Computed values

r2SCAN+D4 gives K3B6O10Br (space group R3m) a calculated band-gap energy of 5.96 eV.
revPBE+D3 gives brownmillerite Ca2Fe2O5 a unit cell dimension a of 5.453 Å, a b lattice parameter of 14.740 Å and a c-axis lattice parameter of 5.556 Å. Experimentally, it has a = 5.425, b = 14.769, c = 5.598 Å (diffraction, on the paper's own axes).
MS2 gives tetragonal Fe2B (space group I4/mcm) a ΔH_f of -0.21 eV/atom. Measurements on Fe2B (I4/mcm) find a formation enthalpy of -71.2 kJ/mol, or -0.246 eV/atom (tetragonal).
r2SCAN+D3 predicts that zinc-blende SiC has a modulus of elasticity in shear (isotropic) of 205 GPa, a Young's modulus (isotropic average) of 475 GPa, an isotropic Poisson ratio ν of 0.158, an elastic tensor component C11 of 418 GPa, an elastic tensor component C12 of 138 GPa and an elastic tensor component C13 of 138 GPa. As measured, it has a shear modulus of 192 GPa (zinc blende (3C, beta), quoted earlier experiment), a Young's modulus of 410 GPa (beta, ceramic, sintered), a Poisson's ratio of 0.14 (3C (β)), a C11 of 390 GPa (cubic) and a C12 of 142 GPa (zinc blende (3C, beta), quoted earlier experiment).
BEEF-vdW gives tantalum germanide (Ta5Ge3) (space group I4/mcm) a ΔH_f of -0.33 eV/atom.
revPBE predicts that La4FeSb2Se10 (space group Pbcm) has a unit cell dimension a of 15.898 Å, a b lattice parameter of 8.069 Å and a c-axis lattice parameter of 13.954 Å. In experiments on it, a = 15.596, b = 7.869, c = 13.96 Å (293 K, diffraction, on the paper's own axes).
r2SCAN0 predicts that LiBa4Ta3O12 (space group P63mc) has a unit cell dimension a of 5.771 Å and a c-axis lattice parameter of 19.056 Å. In experiments on LiBa4Ta3O12 (P63mc), a = 5.802, c = 19.085 Å (8H perovskite).
CAM-B3LYP gives KSb5S8 (space group Pc) (on the r2SCAN+rVV10 structure) a calculated band-gap energy of 4.75 eV. Measurements on it find an optical gap of 1.82 eV (crystalline).